Computed values

r2SCAN+D3(BJ) run on Hf2SnSe6 in P-31m finished: volume = 25.8 Å³ per atom
HSE06+D3(BJ) run on Hf₄VSSe₉ in P3m1 finished: volume = 22.5 Å³ per atom
DFT-r2SCAN run on orthorhombic lanthanum titanium trioxide finished: volume = 12.3 Å³ per atom; vs lab value: volume = 12.52 Å³/atom (diffraction)
DFT-HSE06 run on TlVF₈ in Amm2 finished: volume = 13.6 Å³ per atom
DFT-PBEsol run on barium platinate in P6₃/mmc finished: volume = 15.1 Å³ per atom
AM05 run on BaSnCl₄ in P4/mmm finished: volume = 29.8 Å³ per atom
DFT-r2SCAN run on Y₄SeO₂ in R3̄m, -0.5% biaxial strain parallel to (112̄0) finished: volume = 19.5 Å³ per atom
DFT (LDA) run on PbSnS2 in Amm2 finished: volume = 23.3 Å³ per atom
DFT-r2SCAN run on Ba₂Os₃O₈ in C2/m finished: volume = 15.2 Å³ per atom
revTPSS run on Li₂HgGeS₂Se₂ in Fmm2 finished: volume = 23.2 Å³ per atom
DFT-r2SCAN run on Ta₂Nb₂VN₅ in P6̄m2, -3% biaxial strain parallel to (0001) finished: volume = 9.9 Å³ per atom
rVV10 run on La₂GeBr₂ in R3̄m finished: volume = 33.8 Å³ per atom
DFT-PBEsol run on NbTiN in P4/nmm finished: volume = 12.7 Å³ per atom
MACE-MPA-0 (machine-learned potential) run on Ti2TaMo5 in I4/mmm finished: volume = 16.1 Å³ per atom
DFT-PBEsol run on Fe5PtNi2 in I4/mmm finished: volume = 11.6 Å³ per atom
r2SCAN+SOC run on VMo₈ in I4/mmm finished: volume = 15.4 Å³ per atom
PET-OMat-S (machine-learned potential) run on CsRbPdC₂ in P3m1 finished: volume = 29.0 Å³ per atom
DFT-r2SCAN run on Ti₅In in Cmmm, [010] axis strained uniaxially by -0.75% finished: volume = 17.8 Å³ per atom
DFT-PBEsol run on Ag₂Cr₂SnS₆ in C2 finished: volume = 21.5 Å³ per atom
DFT-PBE run on LaCrGe₃ in P6₃/mmc finished: volume = 19.2 Å³ per atom; vs lab value: volume = 19.20 Å³/atom (295 K, diffraction)
DFT-r2SCAN run on KLiSn₄Cl₁₀ in I422, external pressure of 4.5 GPa finished: volume = 22.8 Å³ per atom
PET-OMAD-S (machine-learned potential) run on Pb₂Zn₃S₅ in R3m, external pressure of 6 GPa finished: volume = 21.7 Å³ per atom
vdW-DF-cx run on TeAsBr in P21/m finished: volume = 28.5 Å³ per atom
PET-OMat-S (machine-learned potential) run on DyCuPb in P4₂22 finished: volume = 25.6 Å³ per atom
DFT-r2SCAN run on Y₅ScSb₆ in C2/m, +0.75% biaxial strain parallel to (001) finished: volume = 29.5 Å³ per atom
DFT (LDA) run on Ir2B3 in P63/mmc finished: volume = 10.0 Å³ per atom
MS1 run on PdCd in Pm3̄m finished: volume = 16.9 Å³ per atom; vs lab value: PdCd (P4/mmm): volume = 16.64 Å³/atom (diffraction)
DFT-PBEsol run on Ti₄CoCu₃ in I4mm, -1.6% biaxial strain parallel to (001) finished: volume = 13.4 Å³ per atom
r2SCAN+D3(BJ) run on germanium tetraiodide in I4̄2m, external pressure of 6 GPa finished: volume = 32.4 Å³ per atom; vs lab value: GeI4 (Pa-3) at ambient pressure: volume = 42.02 Å³/atom (diffraction)
DFT-r2SCAN run on NbRu₂Ag in P4/mmm finished: volume = 15.2 Å³ per atom
DFT-PBEsol run on Ba₅Sb₂OTe in P4/mmm finished: volume = 37.1 Å³ per atom
DFT-HSE06 run on K₄NiPdS₄ in C2/m finished: volume = 23.7 Å³ per atom